Calculated properties

crystal & space group & case & functional & remark & result & observed \\
\hline
RhPt$_2$Bi$_4$(001) slab & C2/m & slab thickness = 12.1 Å & vdW-DF2 & doubtful: it includes the strain energy of another functional's geometry & surface energy γ 0.9 J/m^2 & - \\
AlB2-type TiB$_2$ & - & F on the B site, 1 in every 16 substituted & PBEsol & - & substitution energy E$_{sub}$ 3.7 eV & - \\
AuAlS2 & R-3m & (11-20) surface, 12.3 Å film & SCAN & - & valence band maximum below the vacuum level 6.2 eV & - \\
PbSnSSe & Cm & Te substituting for Se (next to 2 Pb and 3 Sn), 1 in 6 & r2SCAN+rVV10 & - & substitution energy E$_{sub}$ 0.6 eV & - \\
Y2SnC & R-3m & neutral H interstitial, 28-atom cell & PBEsol & - & DOS near E$_F$ (about ±0.4 eV) 0.352 states/eV per atom & - \\
AgNCO & Cmcm & Zn on the Ag site, doped with 12.5% zinc & LDA & - & calculated largest energy gap near the Fermi level 1.403 eV; calculated occupied-unoccupied gap 0.000 eV & undoped AgNCO (Cmcm): optical gap = 4.0 eV (optical) \\
delafossite YCuO$_2$ & R$\bar{3}$m & Hf on the Y site, 1 in every 7 substituted & HSE06 & - & calculated largest energy gap near the Fermi level 3.658 eV; calculated occupied-unoccupied gap 0.000 eV & undoped YCuO2 (phase not stated): optical gap = 3.5 eV \\
HgSbTeI & Cm & (010) surface, 6.4 Å film & TASK & - & conduction band minimum below the vacuum level 3.8 eV & - \\